{"compound": "C4Ge3Si3", "space_group": "Imm2", "method": "PBEsol", "cell volume per atom [Å3/atom]": 13.6}
{"compound": "MnAu₂", "space_group": "I4/mmm", "method": "PET-OMat-S (machine-learned potential)", "cell volume per atom [Å3/atom]": 16.9}
{"compound": "Ba₂AlBiO₆", "space_group": "Fm3̄m", "method": "PBEsol", "cell volume per atom [Å3/atom]": 13.3}
{"compound": "Ti₃Sn₂S₅Se₅", "space_group": "P3m1", "system": "at 4 gigapascals", "method": "HSE06+D3(BJ)", "cell volume per atom [Å3/atom]": 19.4}
{"compound": "hexagonal diamond Si", "space_group": "P6₃/mmc", "experiment": "Si (Fd-3m): volume = 20.02 Å³/atom (298 K, diffraction)", "method": "PBE0-1/3+SOC", "cell volume per atom [Å3/atom]": 20.0}
{"compound": "Ba₂Ga₃Si", "space_group": "P6̄m2", "method": "PET-OMAD-S (machine-learned potential)", "cell volume per atom [Å3/atom]": 26.8}
{"compound": "ordered GaAs₀.₄Sb₀.₆", "space_group": "R3m", "method": "HSE06", "cell volume per atom [Å3/atom]": 26.5}
{"compound": "InAlO₃", "space_group": "C2/m", "method": "HSE06+D3(BJ)", "cell volume per atom [Å3/atom]": 11.2}
{"compound": "CdIn₂SnO₆", "space_group": "R3", "system": "uniaxial strain ε = +3% along [11̄00]", "method": "r2SCAN+D3(BJ)", "cell volume per atom [Å3/atom]": 12.8}
{"compound": "ordered SrRu₂Si₁.₅Ge₀.₅", "space_group": "Amm2", "system": "at 10 gigapascals", "method": "r2SCAN", "cell volume per atom [Å3/atom]": 16.9}
{"compound": "LaPdZn₂Al", "space_group": "Imm2", "method": "PET-OMat-S (machine-learned potential)", "cell volume per atom [Å3/atom]": 20.1}
{"compound": "beta-ErH₂", "system": "(110) in-plane biaxial strain of +2%", "experiment": "unstrained ErH2 (Fm-3m): volume = 11.20 Å³/atom (diffraction)", "method": "r2SCAN", "cell volume per atom [Å3/atom]": 11.8}
{"compound": "SrAl₄O₇", "space_group": "C2/c", "system": "uniaxial strain ε = +2% along [010]", "experiment": "unstrained SrAl4O7 (C2/c): volume = 13.03 Å³/atom (diffraction)", "method": "r2SCAN", "cell volume per atom [Å3/atom]": 13.2}
{"compound": "Be₂ZnSe₃", "space_group": "Cc", "system": "(001) in-plane biaxial strain of +2.4%", "method": "PET-OMat-S (machine-learned potential)", "cell volume per atom [Å3/atom]": 20.0}
{"compound": "Sb₂S₂Te", "space_group": "R3m", "method": "r2SCAN+rVV10", "cell volume per atom [Å3/atom]": 26.9}
{"compound": "Hf₃Rh₂Cu", "space_group": "P4/mmm", "method": "r2SCAN+rVV10", "cell volume per atom [Å3/atom]": 16.9}